First-principles data

compound  space group  system  theory  remark  result  experiment
Sc4GeTe3  Cmmm, no. 65  Cmmm order  r²SCAN  -  density of states within about 0.4 eV of the Fermi level 0.488 states/eV per atom  -
Ba3SrNi2Sb2O12  P-4m2, no. 115  on the lattice of Ba3SrNi2Bi2O12  r²SCAN  -  density of states within about 0.4 eV of the Fermi level 0.608 states/eV per atom; spin polarisation near the Fermi level 18.31 %; largest spin moment on one atom 1.270 μB  -
HfZr2VN4  C2, no. 5  spins ferromagnetic  HISS  -  density of states within about 0.4 eV of the Fermi level 0.193 states/eV per atom; spin polarisation near the Fermi level -7.02 %; largest spin moment on one atom 2.250 μB  -
Nb4AlC3 MAX phase  -  -  OFR2  -  density of states within about 0.4 eV of the Fermi level 0.324 states/eV per atom  -
VW4Ge3  I4/mcm  -1.5% biaxial strain in the (001) plane  r²SCAN  doubtful: the average over energy may be far from the value at the Fermi level itself, and can even change the other way  density of states within about 0.4 eV of the Fermi level 0.501 states/eV per atom  -
MgFeCl6  R-3, no. 148  spins alternating (10-10) planes  SOGGA  -  density of states within about 0.4 eV of the Fermi level 0.509 states/eV per atom; largest spin moment on one atom 1.669 μB  -
Ti2Ta2CoAl7  Imm2  -  GGA-PBEsol  -  density of states within about 0.4 eV of the Fermi level 0.592 states/eV per atom; spin polarisation near the Fermi level -2.09 %; largest spin moment on one atom 0.463 μB  -
TaVSi6C8  Pm  -  TM  -  density of states within about 0.4 eV of the Fermi level 0.222 states/eV per atom; spin polarisation near the Fermi level 1.10 %; largest spin moment on one atom 0.558 μB  -
CuWS4  P2/c  -  r²SCAN  -  density of states within about 0.4 eV of the Fermi level 0.475 states/eV per atom  -
Ir3Fe3Pd  Cmcm, no. 63  on the lattice of Ir3Fe3Ni  GGA-PBEsol  -  density of states within about 0.4 eV of the Fermi level 1.117 states/eV per atom; largest spin moment on one atom 2.318 μB  -
Ca2PtRhSi2  P21/m, no. 11  -  r2SCAN-L  -  density of states within about 0.4 eV of the Fermi level 0.568 states/eV per atom  -
Pd8Sn2Bi  C2/m, no. 12  +1.6% uniaxial strain along [100]  HISS  -  density of states within about 0.4 eV of the Fermi level 0.295 states/eV per atom; energy relative to the unstrained cell 0.793 meV/atom; uniaxial stress, positive in tension 1.086 GPa  -
Ba2PrRuO6  P4/mmm, no. 123  P4/mmm order with 67% unlike pairs  mBEEF  -  density of states within about 0.4 eV of the Fermi level 0.394 states/eV per atom; spin polarisation near the Fermi level 0.64 %; largest spin moment on one atom 1.445 μB  Ba2PrRuO6 (P21/c): ordered moment 2.2 μB (powder, for Pr, 7 K, neutron diffraction)
C2H10N2Te5  P21212  -  HSE06+D3(BJ)  -  density of states within about 0.4 eV of the Fermi level 0.101 states/eV per atom  -
TaMoO5  Pmma, no. 51  -  r²SCAN  -  density of states within about 0.4 eV of the Fermi level 0.294 states/eV per atom  -
Ta2MoWSi2C6  Cm  -  HSE  -  density of states within about 0.4 eV of the Fermi level 0.258 states/eV per atom  -
Pd8Ni3Pt  P1, no. 1  +0.8% uniaxial strain along [100]  HSE  -  density of states within about 0.4 eV of the Fermi level 0.392 states/eV per atom; spin polarisation near the Fermi level -35.75 %; largest spin moment on one atom 1.470 μB  -
In5GaTe8  I-4, no. 82  +3% uniaxial strain along [001]  HSE  -  density of states within about 0.4 eV of the Fermi level 0.264 states/eV per atom  -
Sc4Hf2TlIn  P4/mmm, no. 123  +1.5% biaxial strain in the (001) plane  HSE12s  -  density of states within about 0.4 eV of the Fermi level 0.814 states/eV per atom; energy relative to the unstrained cell 1.684 meV/atom; mean in-plane stress, positive in tension 0.857 GPa  -
YRu3AlSn  P63/mmc  -  r2SCAN+D3(BJ)-ATM  -  density of states within about 0.4 eV of the Fermi level 1.036 states/eV per atom  -
Ti2Se3Te  P-6m2, no. 187  -  rev-vdW-DF2  -  density of states within about 0.4 eV of the Fermi level 0.676 states/eV per atom  -
Cr5B3  I4/mcm  at 3 GPa  AM05  -  density of states within about 0.4 eV of the Fermi level 0.810 states/eV per atom  -
Al2W2O7  C2/m, no. 12  on the lattice of Al2Hf2O7  SCAN  -  density of states within about 0.4 eV of the Fermi level 0.479 states/eV per atom  -
Na2Fe2OSe2  I4/mmm, no. 139  spins up-down-up-down  r²SCAN  -  density of states within about 0.4 eV of the Fermi level 0.299 states/eV per atom; largest spin moment on one atom 3.504 μB; energy relative to the parallel start -7.210 meV per Fe atom  Na2Fe2OSe2 (I4/mmm): ordered moment 3 μB (powder, for Fe, 57Fe Mössbauer hyperfine field extrapolated to 0 K)